First-principles data

PBE run on SnGeSi4 (#44), (100) surface plane, 6.0-Å-thick slab passivated with hydrogen finished: calculated smallest direct gap = 1.123 eV
PBEsol run on PbCdTe2 (R-3m), (11-20) surface, 4.4 Å film finished: electron affinity = 3.94 eV
PBE run on wurtzite indium monophosphide, V_In⁰ defect, 36 atoms per supercell finished: mean outward shift of the defect site's first shell of neighbours = -0.131 Å, largest shift of a host atom = 0.162 Å
PBEsol run on Cs2AgInBrCl5 (#107) finished: volume = 28.7 Å³ per atom
PBEsol run on Nb3AsP2 (#8) finished: density of states within about 0.4 eV of the Fermi level = 0.267 states/eV per atom
PBE run on Cs2TiGe3O9 (#176), V_Ge⁰ defect, 30 atoms per supercell finished: net spin moment of the cell = 3.999 μB, largest spin moment on one atom = 0.829 μB
PBE run on ordered Hg0.25Zn0.75S (#8) finished: lattice constant a = 14.63 Å, lattice constant b = 3.927 Å, lattice constant c = 6.839 Å, density = 5.007 g/cm³, mean distance to the nearest neighbour = 2.386 Å, β of the conventional cell = 117.6 °
PBE run on Li2Ag (#160), (11-20) surface plane, 7.4 Å thick film finished: density of states within about 0.2 eV of the Fermi level = 0.432 states/eV per atom
LDA run on GaAlAs2 (P3m1), under -0.8% of biaxial strain in the (0001) plane finished: calculated widest gap near the Fermi level = 0.661 eV, calculated gap between filled and empty levels = 0.661 eV
PBE run on PdAgCuIn (P3m1) finished: lattice constant a = 3.026 Å, lattice constant c = 8.627 Å, density = 9.529 g/cm³, mean distance to the nearest neighbour = 2.735 Å, shortest distance between two atoms = 2.705 Å
PBEsol run on TaVC2 (#123), (110) surface plane, 8.7 Å thick film (remark: doubtful: it includes the strain energy of another functional's geometry) finished: surface energy = 1.73 J/m²
GFN1-xTB (tight binding) run on ordered Ga0.5Al0.5P (#115) finished: volume = 21.9 Å³ per atom
r2SCAN run on LaRu2P2 (#139), (101) surface plane, 7.6 Å thick film (remark: doubtful: the cells may differ in a second way, such as a distortion that only some of them made, so their differences needn't come from the stated change) finished: work function = 4.66 eV
r2SCAN+rVV10 run on ZrWMo2Se2Te6 (#6) finished: density of states within about 0.4 eV of the Fermi level = 0.384 states/eV per atom
PBEsol run on ordered Sn0.5Ge0.25Si0.25 (#156), Al_Ge defect (site 2 of 2), site fraction 1/8 finished: substitution energy = 0.28 eV
PET-OMat-S+D3(BJ) (machine-learned potential) run on HfPt2SSe5 (#8) finished: volume = 21.4 Å³ per atom
LDA run on ScCu2AlO4 (#164), (11-20) surface plane, 6.0 Å thick film finished: surface energy = 1.18 J/m²
r2SCAN run on beta-trigermanium tetranitride, (0001) surface plane, 4.6 Å thick film (remark: doubtful: it includes the strain energy of another functional's geometry) finished: surface energy = 2.36 J/m²
PBE+D3(BJ) run on Hf2S3Se (Cm), sheet, 1 layer finished: ionization potential = 5.97 eV
PBE run on ZrNi5 (#216), Zr_Ni⁰ defect (16-fold site), 24 atoms per supercell finished: density of states within about 0.4 eV of the Fermi level = 0.914 states/eV per atom
PBE run on HfSnO4 (#65), N_O defect (next to 2 Hf and 1 Sn), site fraction 1/16 (remark: doubtful) finished: largest spin moment on one atom = 0.530 μB
PET-OMat-S (machine-learned potential) run on ordered Ta0.5Nb0.5Al3 (#12) finished: shear modulus (Hill average) = 91.82 GPa, Young's modulus (Hill average) = 221.8 GPa, Poisson's ratio (Hill average) = 0.208, longitudinal speed of sound in a polycrystal = 6.638 km/s, transverse speed of sound in a polycrystal = 4.032 km/s, elastic Debye temperature = 526.2 K
PBEsol run on PdZn (#166), (11-20) surface plane, 7.1 Å thick film finished: density of states within about 0.2 eV of the Fermi level = 0.333 states/eV per atom
r2SCAN+D3(BJ) run on ordered CaSn0.5Ge0.5 (#38), In_Sn defect, doped with 25% indium finished: density of states within about 0.4 eV of the Fermi level = 0.332 states/eV per atom
r2SCAN+rVV10 run on GeSb2Te4 (GST-124) (#160) finished: calculated widest gap near the Fermi level = 0.265 eV, calculated gap between filled and empty levels = 0.265 eV
PBE run on BaCr2As2 (I4/mmm), (101) surface, 3.8 Å film (remark: not the ground state) finished: calculated band gap = 0.00 eV [measured: bulk BaCr2As2 (I4/mmm): band gap 0 eV (a metal, no gap)]
r2SCAN+D3(BJ) run on ordered Ga0.6Al0.4P (#160), (11-20) surface plane, 7.8 Å thick film finished: calculated smallest direct gap = 1.916 eV
HSE06@PBE run on AlB6N7 (#146) finished: calculated widest gap near the Fermi level = 5.240 eV, calculated gap between filled and empty levels = 5.240 eV
PBEsol run on ordered Hf0.5Zr0.5O2 (#7) finished: volume = 11.5 Å³ per atom
PET-OMAD-S+D3(BJ) (machine-learned potential) run on Ga4Al2P5N (#5) finished: longitudinal speed of sound in a polycrystal = 6.441 km/s, transverse speed of sound in a polycrystal = 3.543 km/s, elastic Debye temperature = 450.2 K
r2SCAN run on CdAlInTe4 (#82), V_Cd⁰ defect, 35 atoms per supercell (remark: doubtful: the moment doesn't fit the electron count, so bands are partly filled on this k-mesh) finished: net spin moment of the cell = 1.248 μB, largest spin moment on one atom = 0.155 μB
LDA (VWN) run on YSc2F9 (P-3m1) (remark: doubtful) finished: mean electron mass = 1.97 electron masses